Computed values

Q: What does GW (G₀W₀@PBE) give for ordered In₀.₇₅Ga₀.₂₅Se (space group P3m1, trigonal)?
A: The calculated bandgap energy is 1.0 eV.

Task: estimate the HSE06@PBE result for ordered Ge₀.₂₅Si₀.₇₅O₂ (space group P2/m, monoclinic) (ε_biax = +3% in the (001) plane).
Answer: calculated Eg^dir 5.320 eV

Q: What does PBEsol give for tantala (Ta₂O₅) (space group Pmmn, orthorhombic) ((100) biaxial strain, ε∥ = +3%, ε⊥ = 0)?
A: The nearest-neighbor distance averaged over all atoms is 1.909 Å, the minimum distance from Ta to its nearest neighbors is 1.851 Å and the distance from tantalum to the furthest atom in its first coordination sphere is 2.269 Å.

Q: What does PBEsol give for NaAgH2O2 (space group Pma2)?
A: The lattice parameter a is 6.239 Å, the b lattice parameter is 6.663 Å, the unit-cell parameter c is 2.936 Å, the D_calc is 4.487 g/cm³, the nearest-neighbor distance averaged over all atoms is 1.404 Å and the minimum distance from O to its nearest neighbors is 0.984 Å.

Q: What does PBEsol give for PbGeSi2O8 (space group C2)?
A: The ⟨dNN⟩ (Pb site, 4-fold coordination) is 2.067 Å.

Task: estimate the PBE+D3(BJ) result for SnPtS₄ (space group P2/m, monoclinic) (ε_biax = +1% in the (100) plane).
Answer: energy difference ΔE with respect to the unstrained lattice 2.129 meV/atom and mean in-plane normal stress in the tension-positive convention 1.691 GPa

Task: estimate the PBEsol result for barium antimonate (BaSb₂O₆) (space group P-31m, trigonal).
Answer: volume per atom 16 A^3/atom
Experimentally, it has a volume of 15.59 Å³/atom (294 K, diffraction).

Q: What does MS2 give for CaCdF4 (space group P4/mmm) (+1.6% biaxial strain in the (100) plane, other dimensions held)?
A: The conduction-band effective mass is 0.51 mₑ.

Task: estimate the MACE-MPA-0 (machine-learned potential) result for Ir₃In (space group Pm-3m, cubic).
Answer: volume per atom 16 A^3/atom

Q: What does PBE+U give for TlFeTiO₄ (space group Pnma, orthorhombic)?
A: The maximum spin magnetic moment on a single atom is 4.280 Bohr magnetons.

Q: What does LDA give for ZrScInC (space group P-6m2, hexagonal) (remark: doubtful: it includes the strain energy of another functional's geometry)?
A: The ΔEf is -0.7 eV per atom.

Task: estimate the PW91 result for Zr₂TaCo₂Si₃ (space group Cmc2₁, orthorhombic) (ε_biax = -1.6% in the (001) plane).
Answer: DOS near EF (about ±0.4 eV) 0.646 states/eV per atom